Calculated properties

[MACE-MPA-0 (machine-learned potential)] tetragonal CaNiPN (No. 129): atomic volume = 13.7 Å3/atom
[r²SCAN] tetragonal lead tin titanium oxide (Pb3SnTi2O9) (No. 99): atomic volume = 13.5 Å3/atom
[HSE] tetragonal Ta5Fe intermetallic (No. 123): atomic volume = 17.1 Å3/atom
[BEEF-vdW] orthorhombic Hf2Mo2CN2 (No. 44): atomic volume = 12.4 Å3/atom
[LDA] orthorhombic Zn4SSe2Te (No. 38): atomic volume = 22.4 Å3/atom
[r²SCAN] Sr2Ga2Al2TeS7 (Cm), +1.2% uniaxial strain along [100]: atomic volume = 25.1 Å3/atom
[PET-OMat-S (machine-learned potential)] AlInGa2N2As2 (Pm), +1.5% biaxial strain in the (001) plane: atomic volume = 18.2 Å3/atom
[OFR2] tetragonal VMoCu2Al2 intermetallic (No. 99): atomic volume = 13.5 Å3/atom
[HISS] orthorhombic tin selenide (SnSe2) (No. 60): atomic volume = 25.7 Å3/atom; vs expt.: SnSe2 (P-3m1): volume 25.73 Å³/atom (diffraction)
[LDA] tetragonal ScAlIr2 intermetallic (No. 123): atomic volume = 14.4 Å3/atom
[SG4] BaZnSi (P-6m2): atomic volume = 25.6 Å3/atom; vs expt.: BaZnSi (P63/mmc): volume 26.90 Å³/atom (diffraction)
[r²SCAN] Y2Si3Al3 (Pmmm): atomic volume = 18.4 Å3/atom
[HSE06+D3(BJ)] orthorhombic AsOF (No. 33), +1% uniaxial strain along [001]: atomic volume = 17.2 Å3/atom
[r²SCAN+rVV10] Sb4S3SeTe2 (R3m): atomic volume = 27.4 Å3/atom
[r²SCAN] tetragonal InHCl (No. 139), at 4 GPa (remark: doubtful: two programs disagree under PBEsol): atomic volume = 19.9 Å3/atom
[optB88-vdW] orthorhombic Ba3Br2Cl4 (No. 38): atomic volume = 32.0 Å3/atom
[PET-OMat-S (machine-learned potential)] monoclinic calcium cadmium bismuth antimonide (Ca3Cd6BiSb2) (No. 12): atomic volume = 26.2 Å3/atom
[HSE] monoclinic Mg4Pt3AuGa2 intermetallic (No. 5): atomic volume = 17.8 Å3/atom
[SevenNet-0 (machine-learned potential)] tetragonal MgTi2Mo intermetallic (No. 123) (remark: doubtful: it relaxed to a cell whose proportions differ from the given one's by over 8%): atomic volume = 18.1 Å3/atom
[r²SCAN] monoclinic Ti4SiSn (No. 12): atomic volume = 16.8 Å3/atom
[GGA-PBEsol] tetragonal zirconium copper sulfide (ZrCu3S4) (No. 121): atomic volume = 18.8 Å3/atom
[rVV10] Hf4CoAl (I422): atomic volume = 19.2 Å3/atom
[GGA-PBEsol] Ta2Si3C5 (P3m1), -0.75% uniaxial strain along [0001]: atomic volume = 11.7 Å3/atom
[vdW-DF3-opt1] hexagonal magnesium molybdenum nitride (MgMoN2) (No. 194), +4.5% biaxial strain in the (10-10) plane: atomic volume = 10.3 Å3/atom; vs expt.: unstrained MgMoN2 (P63/mmc): volume 9.68 Å³/atom (298 K, diffraction)
[PBEsol+D3(BJ)] monoclinic AsSI (No. 11): atomic volume = 26.3 Å3/atom
[SOGGA11] MnPt2Ni9 (P-3m1): atomic volume = 12.6 Å3/atom
[r²SCAN] K6Au2SeS3 (R3): atomic volume = 32.4 Å3/atom
[vdW-DF-cx] cubic Al4N3P (No. 215), +0.75% biaxial strain in the (001) plane: atomic volume = 13.0 Å3/atom
[r²SCAN+rVV10] HfNi2As2 (P-3m1): atomic volume = 15.7 Å3/atom
[r²SCAN-L] MgCaO2 (R3m), at 4 GPa: atomic volume = 14.1 Å3/atom
[TM] tetragonal lanthanum tungsten nitride (LaWN2) (No. 123): atomic volume = 14.2 Å3/atom
[r²SCAN] orthorhombic hafnium nickel germanide (HfNiGe) (No. 62): atomic volume = 15.1 Å3/atom